Calculated properties

Calculations on Al4AsTe3 [I4/mmm] with LDA yield a density of states within about 0.2 eV of the Fermi level of 0.306 states/eV per atom, a shear modulus (Hill average) of 35.56 GPa, a Young's modulus (Hill average) of 90.66 GPa, an elastic constant C11 of 139.4 GPa, an elastic constant C12 of 30.41 GPa and an elastic constant C13 of 38.26 GPa.
With PBEsol, we obtain for CsEuS2 [P63/mmc] a density of states within about 0.2 eV of the Fermi level of 1.079 states/eV per atom, a spin polarisation near the Fermi level of 99.99 % and a largest spin moment on one atom of 6.301 μB.
With LDA, we obtain for V2CSn [R-3m] a density of states within about 0.2 eV of the Fermi level of 0.965 states/eV per atom and a mean Fermi velocity of 3.057 10⁵ m/s.
Calculations on RhRuAl2 [Fm-3m] with PBEsol yield a density of states within about 0.2 eV of the Fermi level of 0.294 states/eV per atom, a mean Fermi velocity of 7.880 10⁵ m/s, a shear modulus (Hill average) of 129.2 GPa, a Young's modulus (Hill average) of 323.7 GPa, an elastic constant C11 of 392.2 GPa and an elastic constant C12 of 131.5 GPa.
With r2SCAN, we obtain for La2RuGe [Amm2] a density of states within about 0.2 eV of the Fermi level of 0.473 states/eV per atom, a mean Fermi velocity of 3.527 10⁵ m/s, a Drude plasma energy (mean over directions) of 2.575 eV and a resistivity times mean free path, ρλ (mean over directions) of 33.49 10⁻¹⁶ Ω m².
Calculations on Ti3Ir2PdAl3 [P-62m] with WC yield a density of states within about 0.2 eV of the Fermi level of 0.378 states/eV per atom.
Calculations on Ti2Ru4RhAl3 [P4mm] with PBEsol yield a density of states within about 0.2 eV of the Fermi level of 0.478 states/eV per atom, a shear modulus (Hill average) of 112.1 GPa, a Young's modulus (Hill average) of 288.1 GPa, an elastic constant C11 of 392.3 GPa, an elastic constant C12 of 135.8 GPa and an elastic constant C13 of 142.8 GPa.
Calculations on Hf2ZrGa3 [Cmmm] with HSE06 yield a density of states within about 0.2 eV of the Fermi level of 0.503 states/eV per atom.
With HSE06, we obtain for Ga4N3As [P3m1] (ε_biax = +3% in the (10-10) plane, all other strains zero) a density of states within about 0.2 eV of the Fermi level of 0.079 states/eV per atom.
Calculations on Ag2Au2SnSb [P4mm] with r²SCAN+rVV10 yield a density of states within about 0.2 eV of the Fermi level of 0.294 states/eV per atom.
With optB88-vdW, we obtain for Mo2AlSb3 [P-4m2] a density of states within about 0.2 eV of the Fermi level of 0.718 states/eV per atom, a spin polarisation near the Fermi level of 35.34 % and a largest spin moment on one atom of 0.498 μB.
With LDA, we obtain for ordered Sn0.5Ge0.4Si0.1 [Imm2] (sheared by +1.5% between the [001] and [100] axes) a density of states within about 0.2 eV of the Fermi level of 0.074 states/eV per atom, an energy relative to the unstrained cell of 0.731 meV/atom and a shear stress of 0.564 GPa.
Calculations on In3Te4 [R-3m] (uniaxial strain ∥ [1-100]: +1.5%) with r²SCAN+D3(BJ)-ATM+SOC yield a density of states within about 0.2 eV of the Fermi level of 0.206 states/eV per atom.
Calculations on L11 PtPd [R-3m] with TPSS yield a density of states within about 0.2 eV of the Fermi level of 1.902 states/eV per atom and a mean Fermi velocity of 3.444 10⁵ m/s.
Calculations on Y2Ni2Te [P-6m2] (biaxial ε_∥ = +2%, (0001) plane) with r2SCAN yield a density of states within about 0.2 eV of the Fermi level of 1.073 states/eV per atom, an energy relative to the unstrained cell of 6.224 meV/atom and a mean in-plane stress, positive in tension of 2.347 GPa.
With HSEsol, we obtain for tetraindium tritelluride [R-3m] (with the lattice vectors of Bi4Te3) a density of states within about 0.2 eV of the Fermi level of 0.380 states/eV per atom.
Calculations on fct CoPt (uniaxial strain ∥ [110]: +1.2%) with r²SCAN+SOC yield a density of states within about 0.2 eV of the Fermi level of 0.800 states/eV per atom, a largest spin moment on one atom of 2.146 μB and a largest orbital moment on one atom, in size of 0.070 μB. In the lab, CoPt (P4/mmm) shows an ordered moment of 1.7 μB (for Co, on a powder).
Calculations on HfVAl2 [P4/mmm] with r2SCAN yield a density of states within about 0.2 eV of the Fermi level of 0.582 states/eV per atom, a mean Fermi velocity of 3.950 10⁵ m/s, a Drude plasma energy (mean over directions) of 4.553 eV, a Drude plasma energy (in the basal plane) of 4.544 eV, a Drude plasma energy (along c) of 4.570 eV and a resistivity times mean free path, ρλ (mean over directions) of 12.53 10⁻¹⁶ Ω m².
Calculations on BaMgCd [P-6m2] with LDA (remark: doubtful: it relaxed to a cell whose proportions differ from the given one's by over 8%) yield a density of states within about 0.2 eV of the Fermi level of 0.756 states/eV per atom and a mean Fermi velocity of 4.284 10⁵ m/s.
Calculations on NiFeSe2 [P-4m2] with r²SCAN+rVV10 (remark: not the ground state) yield a density of states within about 0.2 eV of the Fermi level of 0.786 states/eV per atom, a mean Fermi velocity of 2.922 10⁵ m/s, a spin polarisation near the Fermi level of 22.25 % and a largest spin moment on one atom of 3.189 μB.
With LDA, we obtain for TiAl4 [I4/m] a density of states within about 0.2 eV of the Fermi level of 0.632 states/eV per atom.
With vdW-DF2, we obtain for dibarium nitride [P4/nmm] (with the lattice vectors of Ba2O) a density of states within about 0.2 eV of the Fermi level of 0.695 states/eV per atom.
Calculations on Sc2TiN3 [Immm] (with the lattice vectors of Sc2ZrN3) with HSE12s yield a density of states within about 0.2 eV of the Fermi level of 0.217 states/eV per atom.
With r2SCAN, we obtain for AuZn5 [P-62m] (biaxial ε_∥ = -1.5%, (0001) plane) a density of states within about 0.2 eV of the Fermi level of 0.199 states/eV per atom, an energy relative to the unstrained cell of 4.281 meV/atom and a mean in-plane stress, positive in tension of -2.764 GPa.
With HSE06, we obtain for PtMoTe4 [P-6m2] a density of states within about 0.2 eV of the Fermi level of 0.353 states/eV per atom.
With PBEsol, we obtain for Ca2Pd2Zn [Immm] a density of states within about 0.2 eV of the Fermi level of 0.390 states/eV per atom, a shear modulus (Hill average) of 29.60 GPa, a Young's modulus (Hill average) of 77.91 GPa, a Drude plasma energy (mean over directions) of 5.101 eV, a resistivity times mean free path, ρλ (mean over directions) of 13.66 10⁻¹⁶ Ω m² and a Poisson's ratio (Hill average) of 0.316.
Calculations on Ca2La2Ir [P4/mmm] with r²SCAN+rVV10 yield a density of states within about 0.2 eV of the Fermi level of 0.764 states/eV per atom.
With vdW-DF-cx, we obtain for ZrTaSnSe6 [P3m1] a density of states within about 0.2 eV of the Fermi level of 0.305 states/eV per atom.
With HSE03+SOC, we obtain for zirconium monoarsenide [R3m] a density of states within about 0.2 eV of the Fermi level of 0.197 states/eV per atom and a mean Fermi velocity of 3.316 10⁵ m/s.
With HSEsol+SOC, we obtain for VW3 [P4/mmm] a density of states within about 0.2 eV of the Fermi level of 0.251 states/eV per atom and a mean Fermi velocity of 8.548 10⁵ m/s.
With HSEsol, we obtain for Ti4Zn [I4/mmm] (biaxial ε_∥ = +1.2%, (100) plane) a density of states within about 0.2 eV of the Fermi level of 0.770 states/eV per atom, an energy relative to the unstrained cell of 4.030 meV/atom and a mean in-plane stress, positive in tension of 3.106 GPa.
With LDA, we obtain for V2CAl [R-3m] (on the lattice of V2CSn) a density of states within about 0.2 eV of the Fermi level of 0.937 states/eV per atom and a mean Fermi velocity of 2.519 10⁵ m/s.